DFT results

Ca(OH)2 in P-3m1, No. 164 / rVV10 / volume 10.8 Å³/atom; vs measured: volume 10.97 Å³/atom (298 K, diffraction)
La4Cu6MnS10 in P-1, No. 2 / PBE+D3 (remark: D3 may have made this false; in its own antiferromagnetic order) / net moment 0.00 μB/atom
Pd3P2S8 in P-3m1, on the r2SCAN+rVV10 structure / HSE06 / calculated band gap 2.60 eV; vs measured: band gap 2.0 eV (trigonal layered kagome, single crystal, optical transmittance)
K2Mo3O10 in C2/c, No. 15 / r²SCAN / volume 16.3 Å³/atom; vs measured: volume 16.02 Å³/atom (diffraction)
Na2In2SiS6 in Cc, No. 9, at the r2SCAN geometry / evGW0 / calculated least direct gap 4.39 eV; vs measured: band gap 3.27 eV (monoclinic)
CsGeI3 in R3m / r²SCANh / calculated least direct gap 1.53 eV; vs measured: band gap 1.6 eV
Cr2(SO4)3 in R-3, No. 148 / r²SCAN0 / calculated least direct gap 6.46 eV
spinel CdIn2S4 / HSE06+D3 / volume 22.3 Å³/atom; vs measured: volume 22.48 Å³/atom (diffraction)
ZnCr2Se4 in Fd-3m / revTPSS / energy of formation -0.60 eV/atom
Ti5Ge3 in P63/mcm / BEEF-vdW / net moment 0.00 μB/atom
beta-PdH / revPBE+D3 / energy of formation -0.11 eV/atom
tetragonal TlInTe2 in I4/mcm / BEEF-vdW / volume 36.0 Å³/atom; vs measured: volume 32.28 Å³/atom (diffraction)
chalcopyrite CdGeAs2 / optB86b-vdW / longitudinal speed of sound 4.13 km/s / transverse speed of sound 2.23 km/s / Debye temperature 249 K; vs measured: longitudinal speed of sound 3.78 km/s, Debye temperature 253 K (single crystal)
Tl2O in R-3m / rev-vdW-DF2 / energy of formation -0.64 eV/atom; vs measured: formation enthalpy -178.7 kJ/mol (298 K)
niggliite (PtSn) / HSE06 / volume 20.2 Å³/atom; vs measured: volume 19.78 Å³/atom (diffraction)
hexagonal ReB2 / PBE0 / volume 9.0 Å³/atom; vs measured: volume 9.08 Å³/atom (diffraction)
rhodochrosite (MnCO3) in R-3c, No. 167 / PBE / bulk modulus 94 GPa; vs measured: bulk modulus 114 GPa (rhodochrosite, 300 K)
B1 BaTe / revTPSS / volume 43.6 Å³/atom; vs measured: volume 42.62 Å³/atom (diffraction)
perovskite HoCoO3 / r²SCAN+U / volume 10.1 Å³/atom; vs measured: volume 10.27 Å³/atom (diffraction)
NASICON-type RbTi2(PO4)3 / r²SCAN, at 300 K with vibrations / volume 13.2 Å³/atom; vs measured: volume 12.97 Å³/atom (295 K, diffraction)
cubic SrF2 / LDA / lattice constant a 5.664 Å; vs measured: a = 5.8 Å
C14 ScFe2 / optB88-vdW / volume 13.7 Å³/atom; vs measured: ScFe2 (Fd-3m): volume 14.53 Å³/atom (diffraction)
Cr2AlC MAX phase / r²SCAN / elastic constant C33 347 GPa / elastic constant C44 130 GPa / elastic constant C66 141 GPa
NaAlGe in P4/nmm / LAK / longitudinal speed of sound 4.92 km/s / transverse speed of sound 2.88 km/s / Debye temperature 340 K
ZnSeO3 in Pbca, No. 61 / LDA / volume 12.7 Å³/atom; vs measured: volume 13.40 Å³/atom (diffraction)
Tl4Nb2S11 in P-1, No. 2 / LDA / lattice constant a 7.380 Å / lattice constant b 8.617 Å / lattice constant c 13.022 Å / cell angle α 73.55 degrees / cell angle β 88.63 degrees / cell angle γ 86.68 degrees
A15 Zr3Au in Pm-3n / HSE06+D3 / lattice constant a 5.404 Å; vs measured: a = 5.482 Å (A15)
Sr(OH)2 in Pnma, No. 62 / PBE+D3 / energy of formation -1.91 eV/atom; vs measured: formation enthalpy -228.7 kcal/mol (298 K)
Ni3V2O8 in Cmce, No. 64 / vdW-DF3-opt2 / calculated band gap 0.84 eV; vs measured: band gap 2.35 eV (Kagome staircase, commensurate antiferromagnetic state, single crystal, 1.6 K, optical absorption)
post-perovskite CaIrO3 / BLYP / spin moment of Ir 0.36 μB
YCl3 in C2/m / vdW-DF3-opt2 / energy of formation -2.50 eV/atom; vs measured: formation enthalpy -1000 kJ/mol (monoclinic, 298 K)
1T-PtS2 in P-3m1 / revPBE (remark: it relaxed far from the starting structure) / calculated least direct gap 1.83 eV